We ran r²SCAN+rVV10 on a (211)-oriented calcium pyroniobate surface (Fd-3m) (remark: a learned potential puts a cut that couldn't be used 0.31 J/m² lower; the crystal distorts in a learned potential) and found that its semilocal electron affinity χ = E_vac − EC is 3.20 eV and its semilocal ionization energy is 5.18 eV. When CdZnGa4S8 (P-4) is calculated with r²SCAN+rVV10, the net magnetic moment μ is 0.0 μB/atom. When Ir2In3 (P-3m1) is calculated with DFT (r2SCAN), the V/N is 19 Å^3/atom. When the (010) surface of La11V4O26 (P-1) is calculated with DFT (r2SCAN), the molecular H2 adsorption energy (DFT, r2SCAN) is -0.10 eV. When Ag4O3 (I41/amd) is calculated with DFT (r2SCAN), the E_form is -0.1 eV atom⁻¹. We ran r²SCAN+rVV10 on Cd4SeS3 (Pmn21) (anion: S) and found that its reaction energy for hydrolysis to H2S is 0.49 eV per H₂O. When a (110)-oriented NiU2C2 surface (I4/mmm) is calculated with DFT (r2SCAN), the surface energy γ is 1.4 J/m2. We ran hybrid DFT (HSE06) on barium metaniobate (Fm-3m) and found that its V/N is 14 Å^3/atom. In experiments on BaNb2O6 (P21/c), the volume is 13.86 Å³/atom (diffraction).